Simulation summary

triclinic Na2BSO4F3 [P-1] by r2SCAN meta-GGA (remark: without LO-TO splitting) → highest Γ-point phonon frequency 1243 cm^-1; vs experiment: highest zone-centre phonon = 1236 cm⁻¹ (powder, FT-IR)
orthorhombic CrIn2S4 [Imma] by r2SCAN meta-GGA (remark: without LO-TO splitting) → highest Γ-point phonon frequency 341 cm^-1
trigonal RuSnBaO6 [P-31c] by r2SCAN meta-GGA (remark: has imaginary modes; without LO-TO splitting) → highest Γ-point phonon frequency 697 cm^-1
orthorhombic CdTlCl3 [Pnma] by r2SCAN+rVV10 (remark: without LO-TO splitting) → highest Γ-point phonon frequency 245 cm^-1
CoBO3 [R-3c] by r2SCAN+U (remark: without LO-TO splitting) → highest Γ-point phonon frequency 1291 cm^-1
rhombohedral InNiO3 [R3c] by r2SCAN+U (remark: has imaginary modes; without LO-TO splitting) → highest Γ-point phonon frequency 595 cm^-1
RaPa2S5 [I4/mcm] by r2SCAN+rVV10 (remark: has imaginary modes; without LO-TO splitting) → highest Γ-point phonon frequency 303 cm^-1
monoclinic V2TiBi6O16 [C2] by r2SCAN meta-GGA (remark: without LO-TO splitting) → highest Γ-point phonon frequency 906 cm^-1
monoclinic MoGd2O6 by PBEsol+U (remark: without LO-TO splitting) → highest Γ-point phonon frequency 851 cm^-1
CaMgSi [Pnma] by r2SCAN meta-GGA (remark: without LO-TO splitting) → highest Γ-point phonon frequency 300 cm^-1
double perovskite WCaSr2O6 [P21/c] by r2SCAN meta-GGA (remark: without LO-TO splitting) → highest Γ-point phonon frequency 817 cm^-1; vs experiment: highest zone-centre phonon = 818 cm⁻¹ (powder, Raman)
beta-CrPO4 [Cmcm] by PBEsol+U (remark: without LO-TO splitting) → highest Γ-point phonon frequency 1176 cm^-1
thiospinel CuIr2S4 [Fd-3m] by r2SCAN meta-GGA (remark: without LO-TO splitting) → highest Γ-point phonon frequency 406 cm^-1; vs experiment: highest zone-centre phonon = 403 cm⁻¹ (cubic spinel (metallic), single crystal, 300 K, micro-Raman)
monoclinic CoCsF3 [C2/m] by r2SCAN+U (remark: without LO-TO splitting) → highest Γ-point phonon frequency 470 cm^-1
Sr2ZnSb2 [Cmc21] by r2SCAN+rVV10 (remark: without LO-TO splitting) → highest Γ-point phonon frequency 166 cm^-1
Mg3TeO6 [R-3] by r2SCAN meta-GGA (remark: without LO-TO splitting) → highest Γ-point phonon frequency 778 cm^-1
BaSr2Si3O9 [P-1] by r2SCAN meta-GGA (remark: without LO-TO splitting) → highest Γ-point phonon frequency 1045 cm^-1
orthorhombic InPrO3 [Pnma] by r2SCAN meta-GGA (remark: without LO-TO splitting) → highest Γ-point phonon frequency 614 cm^-1
Ba3ScIrO6 [R-3c] by r2SCAN meta-GGA (remark: without LO-TO splitting) → highest Γ-point phonon frequency 586 cm^-1
Cu2MnSiS4 [I-42m] by r2SCAN meta-GGA (remark: without LO-TO splitting) → highest Γ-point phonon frequency 497 cm^-1
langasite-type Ga2Ba3Ge4O14 by r2SCAN meta-GGA (remark: without LO-TO splitting) → highest Γ-point phonon frequency 836 cm^-1
monoclinic BaP3 [C2/m] by r2SCAN meta-GGA (remark: without LO-TO splitting) → highest Γ-point phonon frequency 436 cm^-1
CsK2Fe3(P2O7)2Cl [P-1] by r2SCAN+U (remark: without LO-TO splitting) → highest Γ-point phonon frequency 1254 cm^-1
Gd(OH)3 [P63/m] by r2SCAN meta-GGA (remark: without LO-TO splitting) → highest Γ-point phonon frequency 3797 cm^-1; vs experiment: Gd(OH)3 (P63/m): highest zone-centre phonon = 3615 cm⁻¹ (nanostructure, FTIR)
cubic V4SiTe4S4 [F-43m] by r2SCAN meta-GGA (remark: without LO-TO splitting) → highest Γ-point phonon frequency 412 cm^-1
Al5Er3O12 garnet by r2SCAN meta-GGA (remark: without LO-TO splitting) → highest Γ-point phonon frequency 880 cm^-1
monoclinic Pd2BaS4 [P21/m] by r2SCAN meta-GGA (remark: without LO-TO splitting) → highest Γ-point phonon frequency 469 cm^-1
Zn2VO4 [C2/m] by r2SCAN+U (remark: without LO-TO splitting) → highest Γ-point phonon frequency 727 cm^-1
triclinic TlSbH2Cl8 [P-1] by r2SCAN+rVV10 (remark: without LO-TO splitting) → highest Γ-point phonon frequency 2674 cm^-1
monoclinic ScPdLa2O6 [C2/m] by r2SCAN meta-GGA (remark: has imaginary modes; without LO-TO splitting) → highest Γ-point phonon frequency 682 cm^-1
MgHfN2 [I41/amd] by r2SCAN meta-GGA (remark: without LO-TO splitting) → highest Γ-point phonon frequency 576 cm^-1
rhombohedral HfMgO3 [R3c] by r2SCAN meta-GGA (remark: without LO-TO splitting) → highest Γ-point phonon frequency 762 cm^-1